Q: What does r2SCAN give for CuAu-I-type MnIr?
A: The atomic volume is 13.6 Å³/atom.
As measured, it has a volume of 13.53 Å³/atom (diffraction).

Q: What does r2SCAN give for SiP (F-43m)?
A: The atomic volume is 18.3 Å³/atom.
In experiments on SiP (Cmc21), the volume is 20.64 Å³/atom (293 K, diffraction).

Task: estimate the r2SCAN+rVV10 result for Cs3Sn2I2Br5 (I4/mmm).
Answer: atomic volume 42.0 Å³/atom

Task: estimate the r2SCAN result for Zr₅NiPb₃ (P6₃/mcm, no. 193).
Answer: atomic volume 21.8 Å³/atom

Task: estimate the PBEsol result for NaPd₄InSi (P4/mmm, no. 123).
Answer: atomic volume 16.0 Å³/atom

Q: What does r2SCAN give for NaPd₃H₂ (Cmmm, no. 65)?
A: The atomic volume is 13.5 Å³/atom.

Task: estimate the rev-vdW-DF2 result for ThSe₂ (thorium(IV) selenide) (P4/n, no. 85).
Answer: atomic volume 27.0 Å³/atom
Measurements on ThSe2 (Pnma) find a volume of 25.41 Å³/atom (diffraction).

Task: estimate the r2SCAN result for LiYRh₄ (R3̄m, no. 166).
Answer: atomic volume 16.5 Å³/atom